Simulation summary

Au₅ZrP in P4/mmm by r2SCAN meta-GGA => average DOS within approximately ±0.2 eV of the Fermi level 0.541 states/eV per atom
CSi₇ in Amm2 by PET-OMAD-S (machine-learned potential) => bulk modulus B_0 100 GPa
NiRhAg₄ in I422 by HSE06 hybrid DFT => calculated band-gap energy 0.00 eV
yttrium niobate in F4̄3m by r2SCAN meta-GGA => atomic volume 32.1 A^3/atom [observed: YNbO4 (C2/c): volume = 12.22 Å³/atom (diffraction)]
Ca₂ICl₃ in Cm by r2SCAN+rVV10 (remark: doubtful) => average electron effective mass 1.26 mₑ
IrLaCa in P3m1 by HSE06 hybrid DFT => Debye temperature derived from elastic moduli 138.4 K
InSiTe3 in P-31m by r2SCAN+D3(BJ) => softest optical mode frequency at q = 0 (negative if unstable) 38.05 cm⁻¹
cadmium indium sulfide in I4̄2m, [001]–[100] shear strain: +1.5% by r2SCAN meta-GGA => average nearest-neighbor distance 2.491 angstrom, smallest first-neighbour distance of indium 2.482 angstrom, largest In–ligand distance in the first coordination shell 2.483 angstrom